Relaxed structures from a DFT study of B on In's site in In2O3 (Ia-3); C2-symmetric In site, B relaxed off the site

They can include metastable forms, forms that only their symmetry keeps from distorting, and reference structures, such as a clean host or a free molecule. Many lattices were held, and may come from another functional.

A supercell with the defect (1 B, 31 In and 48 O atoms, charge +3, net moment 1 μB), relaxed in r2SCAN:
80
Lattice="0 0 -10.1756 0 10.1756 0 10.1756 0 0" pbc="T T T"
In 5.088 5.068 -10.174
In 7.63 7.308 -10.166
O 3.76 1.403 -9.375
O 6.476 3.741 -9.182
O 8.935 8.83 -9.163
O 1.379 6.626 -9.126
O 9.238 1.433 -8.854
O 6.46 0.941 -8.757
O 0.957 3.773 -8.844
O 8.737 6.023 -8.761
O 5.958 6.625 -8.846
O 3.833 8.845 -8.759
O 3.727 4.103 -8.724
O 2.864 9.816 -8.289
In 5.051 2.471 -7.968
In 10.016 7.458 -7.856
In 8.016 0.007 -7.614
In 2.221 5.105 -7.612
In 7.198 5.066 -7.623
In 10.122 2.636 -7.354
In 5.081 7.67 -7.229
B 3.002 0.039 -6.764
O 3.988 1.164 -6.526
O 8.785 4.135 -6.521
O 3.723 6.161 -6.5
O 6.43 9.197 -6.508
O 1.698 0.538 -6.426
O 5.983 3.578 -6.422
O 0.96 6.441 -6.393
O 9.205 8.73 -6.404
O 8.912 1.341 -6.085
O 1.407 3.622 -6.108
O 6.499 6.419 -6.065
O 3.548 9.014 -6.083
In 2.543 2.18 -5.053
In 7.656 2.877 -5.104
In 10.173 5.041 -5.053
In 5.083 5.089 -5.089
In 2.52 7.304 -5.056
In 7.644 7.939 -5.058
In 0.065 10.123 -5.06
In 5.162 0.004 -5.038
O 3.659 3.74 -4.159
O 6.563 1.343 -4.149
O 8.755 6.413 -4.1
O 1.463 8.803 -4.001
O 9.198 3.645 -3.753
O 4.116 6.532 -3.761
O 3.792 0.977 -3.66
O 0.998 1.414 -3.743
O 6.435 4.122 -3.684
O 1.339 6.04 -3.657
O 6.086 8.739 -3.733
O 8.864 9.188 -3.649
In 5.116 2.575 -2.899
In 0.002 7.616 -2.863
In 7.321 0.009 -2.57
In 2.892 5.062 -2.582
In 2.249 0.036 -2.51
In 7.961 5.089 -2.547
In 0.007 2.577 -2.223
In 5.131 7.596 -2.215
O 8.814 1.028 -1.469
O 6.093 1.45 -1.381
O 4.11 3.661 -1.359
O 1.334 4.15 -1.427
O 6.442 6.061 -1.401
O 3.778 9.167 -1.399
O 9.206 6.553 -1.323
O 0.983 8.794 -1.233
O 1.416 1.36 -0.954
O 8.744 3.77 -0.978
O 3.677 6.379 -1
O 6.547 8.853 -0.947
In 2.542 7.869 -0.156
In 5.141 0.045 -0.078
In 10.09 0.071 -0.105
In 7.618 2.249 -0.015
In 2.514 2.944 -0.019
In 10.151 5.125 -0.025

A supercell with the defect (1 B, 63 In and 96 O atoms, charge +3, net moment 1 μB), relaxed in r2SCAN:
160
Lattice="-10.1756 -10.1756 0 -10.1756 0 -10.1756 0 -10.1756 -10.1756" pbc="T T T"
O -11.415 -11.541 -19.358
O -14.29 -13.859 -19.011
O -16.619 -16.294 -18.919
In -13.119 -15.332 -17.81
In -12.344 -10.173 -17.793
In -15.261 -12.733 -17.467
In -10.213 -7.574 -17.523
B -7.179 -10.13 -16.955
O -16.371 -19.185 -16.713
O -16.612 -14.31 -16.698
O -13.887 -11.166 -16.703
O -14.367 -16.802 -16.6
O -11.136 -11.618 -16.601
O -8.487 -9.625 -16.627
O -18.938 -16.734 -16.28
O -11.439 -8.835 -16.258
O -13.839 -13.96 -16.246
In -12.723 -17.474 -15.263
In -15.272 -15.287 -15.28
In -17.802 -13.067 -15.262
In -12.728 -12.406 -15.254
In -15.248 -10.178 -15.277
In -10.167 -5.11 -15.26
In -10.184 -15.293 -15.23
In -10.115 -10.239 -15.249
In -5.029 -10.175 -15.195
In -7.642 -8.003 -15.22
O -13.828 -19.007 -14.27
O -16.693 -16.636 -14.313
O -11.604 -13.928 -14.282
O -13.795 -8.836 -14.343
O -8.72 -11.546 -14.233
O -11.17 -16.696 -13.919
O -16.23 -13.861 -13.93
O -14.276 -11.596 -13.93
O -11.498 -11.167 -13.852
O -9.194 -8.776 -13.928
O -11.124 -6.529 -13.927
O -13.93 -16.236 -13.844
O -19 -14.305 -13.841
O -8.84 -14.304 -13.825
O -6.412 -9.211 -13.843
In -15.252 -17.801 -13.042
In -10.172 -12.73 -13.03
In -13.018 -10.162 -12.758
In -17.46 -15.303 -12.75
In -12.393 -15.258 -12.717
In -7.951 -10.183 -12.681
In -2.895 -10.185 -12.705
In -12.368 -5.097 -12.722
In -10.177 -17.77 -12.396
In -15.223 -12.751 -12.423
In -10.165 -7.642 -12.375
In -5.079 -12.729 -12.341
O -11.557 -19.32 -11.645
O -8.845 -16.219 -11.613
O -13.92 -14.29 -11.579
O -16.6 -11.186 -11.595
O -6.4 -11.148 -11.583
O -11.497 -9.213 -11.598
O -14.244 -8.724 -11.571
O -8.824 -6.047 -11.589
O -11.169 -13.823 -11.508
O -9.189 -11.601 -11.494
O -4.125 -8.754 -11.502
O -6.057 -6.516 -11.513
O -11.118 -3.649 -11.509
O -19.381 -11.567 -11.433
O -16.676 -13.965 -11.185
O -13.844 -11.514 -11.17
O -11.596 -6.429 -11.156
O -11.61 -16.592 -11.14
O -6.509 -13.931 -11.131
O -3.613 -11.51 -11.097
O -8.735 -8.819 -11.14
In -10.276 -20.29 -10.297
In -17.814 -12.479 -10.348
In -15.214 -10.138 -10.287
In -7.666 -17.423 -10.211
In -10.198 -15.232 -10.18
In -12.727 -13.035 -10.164
In -7.623 -12.381 -10.155
In -10.16 -10.175 -10.158
In -12.696 -7.976 -10.179
In -2.576 -7.931 -10.182
In -7.624 -7.277 -10.159
In -15.262 -5.114 -10.176
In -10.177 -5.091 -10.191
In -5.085 -5.085 -10.168
In -12.711 -2.905 -10.177
In -5.078 -10.169 -10.144
O -16.605 -8.797 -9.399
O -8.762 -13.922 -9.195
O -11.6 -11.507 -9.188
O -6.498 -8.809 -9.182
O -13.863 -6.482 -9.199
O -3.67 -6.387 -9.183
O -8.781 -3.55 -9.134
O -9.222 -16.67 -8.855
O -0.937 -8.774 -8.852
O -14.396 -13.707 -8.842
O -6.049 -11.594 -8.818
O -16.521 -11.515 -8.77
O -13.934 -9.264 -8.771
O -11.14 -8.731 -8.826
O -9.196 -6.433 -8.818
O -11.564 -4.181 -8.767
O -11.563 -14.272 -8.74
O -8.827 -11.152 -8.726
O -3.7 -9.179 -8.732
O -6.434 -6.018 -8.727
O -17.495 -10.542 -8.301
In -10.176 -12.722 -7.959
In -15.296 -7.721 -7.989
In -5.089 -7.618 -7.952
In -10.326 -2.714 -7.872
In -7.968 -15.274 -7.643
In -12.365 -10.175 -7.624
In -7.287 -10.175 -7.618
In -7.959 -5.066 -7.598
In -2.913 -5.048 -7.617
In -10.173 -7.619 -7.284
In -5.095 -2.494 -7.225
O -13.951 -11.137 -6.492
O -8.831 -9.198 -6.5
O -11.547 -6.063 -6.51
O -1.355 -6.049 -6.523
O -6.445 -4 -6.491
O -9.203 -13.882 -6.425
O -11.151 -11.608 -6.41
O -6.05 -8.753 -6.421
O -4.116 -6.488 -6.425
O -9.215 -3.691 -6.396
O -11.605 -8.842 -6.053
O -8.747 -6.427 -6.055
O -3.671 -3.72 -6.053
O -6.639 -1.152 -6.093
O -6.503 -11.53 -6.048
In -12.694 -12.387 -5.066
In -10.169 -10.168 -5.072
In -7.619 -7.968 -5.089
In -2.512 -7.291 -5.102
In -5.078 -5.066 -5.069
In -7.657 -2.875 -5.054
O -8.738 -11.526 -4.059
O -6.506 -6.41 -4.132
O -1.416 -3.759 -4.109
O -9.186 -8.74 -3.731
O -3.724 -6.057 -3.674
O -6.06 -3.624 -3.747
O -4.101 -1.447 -3.72
O -11.504 -11.149 -3.631
O -6.399 -9.196 -3.649
In -10.172 -12.731 -2.892
In -5.065 -7.61 -2.918
In -7.949 -10.14 -2.547
In -7.283 -5.076 -2.547
O -6.062 -6.516 -1.361
O -3.731 -4.122 -1.422
O -8.771 -8.837 -0.957

A supercell with the defect (1 B, 31 In and 48 O atoms, charge +3, net moment 1 μB), relaxed in HSE06:
80
Lattice="0 0 -10.1514 0 10.1514 0 10.1514 0 0" pbc="T T T"
In 5.076 5.049 -10.146
In 7.615 7.281 -10.141
O 3.753 1.38 -9.347
O 6.46 3.728 -9.155
O 1.379 6.611 -9.099
O 8.921 8.806 -9.137
O 9.216 1.428 -8.832
O 0.954 3.766 -8.821
O 5.946 6.602 -8.82
O 6.448 0.937 -8.736
O 3.715 4.073 -8.701
O 8.717 6.007 -8.738
O 3.823 8.845 -8.738
O 2.893 9.821 -8.267
In 5.05 2.461 -7.941
In 9.994 7.431 -7.836
In 8.004 0.002 -7.595
In 2.217 5.084 -7.588
In 7.179 5.053 -7.601
In 10.087 2.638 -7.336
In 5.071 7.648 -7.21
B 3.013 0.038 -6.748
O 3.994 1.161 -6.501
O 8.76 4.123 -6.499
O 3.715 6.143 -6.482
O 6.421 9.167 -6.491
O 1.716 0.535 -6.387
O 5.976 3.571 -6.403
O 0.961 6.417 -6.377
O 9.189 8.704 -6.39
O 8.896 1.334 -6.073
O 1.4 3.604 -6.094
O 3.555 8.988 -6.07
O 6.482 6.4 -6.048
In 7.64 2.867 -5.086
In 5.073 5.071 -5.072
In 2.537 2.164 -5.037
In 0 5.026 -5.037
In 2.517 7.28 -5.041
In 7.631 7.917 -5.046
In 0.075 10.093 -5.048
In 5.155 10.149 -5.021
O 6.55 1.335 -4.136
O 3.652 3.723 -4.145
O 8.736 6.394 -4.084
O 1.464 8.772 -3.985
O 0.999 1.402 -3.725
O 9.177 3.634 -3.742
O 6.42 4.103 -3.67
O 4.107 6.508 -3.748
O 6.079 8.712 -3.722
O 3.787 0.971 -3.645
O 1.34 6.021 -3.646
O 8.85 9.161 -3.642
In 5.102 2.561 -2.889
In 0.006 7.593 -2.855
In 7.309 0.005 -2.566
In 2.888 5.044 -2.573
In 2.247 0.028 -2.501
In 7.943 5.072 -2.539
In 0.009 2.566 -2.216
In 5.124 7.571 -2.21
O 8.794 1.023 -1.464
O 6.083 1.439 -1.375
O 1.33 4.134 -1.422
O 6.428 6.042 -1.393
O 3.778 9.135 -1.394
O 4.097 3.644 -1.349
O 9.187 6.532 -1.318
O 0.991 8.77 -1.22
O 8.724 3.757 -0.976
O 3.671 6.358 -0.994
O 1.415 1.353 -0.947
O 6.543 8.823 -0.948
In 5.146 0.03 -0.08
In 10.063 0.069 -0.108
In 2.546 7.846 -0.15
In 7.601 2.239 -0.014
In 2.501 2.937 -0.017
In 10.126 5.11 -0.026

A supercell with the defect (1 B, 31 In and 48 O atoms, charge +3, net moment 1 μB), relaxed in PBEsol:
80
Lattice="0 0 -10.1698 0 10.1698 0 10.1698 0 0" pbc="T T T"
In 5.091 5.062 -10.165
In 7.627 7.302 -10.159
O 3.764 1.403 -9.354
O 6.476 3.734 -9.176
O 8.933 8.819 -9.157
O 1.374 6.609 -9.12
O 6.463 0.935 -8.754
O 9.237 1.424 -8.845
O 0.967 3.761 -8.838
O 8.733 6.013 -8.758
O 5.962 6.615 -8.836
O 3.732 4.109 -8.72
O 3.779 8.826 -8.733
O 2.854 9.798 -8.26
In 5.049 2.466 -7.971
In 10.009 7.445 -7.851
In 8.017 0.002 -7.61
In 2.223 5.097 -7.607
In 7.194 5.057 -7.618
In 10.12 2.632 -7.346
In 5.085 7.66 -7.218
B 3.01 0.034 -6.745
O 3.994 1.158 -6.511
O 8.785 4.128 -6.515
O 3.725 6.155 -6.49
O 6.432 9.187 -6.498
O 1.703 0.536 -6.407
O 5.985 3.574 -6.421
O 0.967 6.433 -6.389
O 9.202 8.724 -6.401
O 8.912 1.336 -6.081
O 1.411 3.618 -6.102
O 6.499 6.412 -6.059
O 3.558 9.003 -6.063
In 7.656 2.873 -5.102
In 5.084 5.082 -5.086
In 7.644 7.932 -5.054
In 0.069 10.113 -5.055
In 5.166 0.002 -5.028
In 2.547 2.171 -5.046
In 0.003 5.032 -5.05
In 2.524 7.293 -5.047
O 3.665 3.732 -4.156
O 6.564 1.341 -4.14
O 8.757 6.404 -4.097
O 1.463 8.792 -3.995
O 4.119 6.522 -3.755
O 1.001 1.407 -3.738
O 9.195 3.64 -3.748
O 6.439 4.117 -3.686
O 1.343 6.031 -3.654
O 6.09 8.73 -3.725
O 3.795 0.975 -3.649
O 8.862 9.177 -3.648
In 5.119 2.573 -2.9
In 0.004 7.604 -2.864
In 7.32 0.004 -2.564
In 2.897 5.052 -2.58
In 2.248 0.031 -2.507
In 7.963 5.081 -2.543
In 0.015 2.572 -2.216
In 5.132 7.59 -2.207
O 8.814 1.024 -1.466
O 6.102 1.45 -1.384
O 4.117 3.663 -1.361
O 1.343 4.137 -1.42
O 6.445 6.057 -1.395
O 3.775 9.156 -1.387
O 9.202 6.541 -1.321
O 0.982 8.784 -1.238
O 1.418 1.351 -0.953
O 8.748 3.762 -0.978
O 3.684 6.371 -1.003
O 6.535 8.85 -0.941
In 2.532 7.848 -0.166
In 5.13 0.066 -0.084
In 10.087 0.066 -0.105
In 7.622 2.241 -0.01
In 2.531 2.931 -0.015
In 10.152 5.114 -0.023
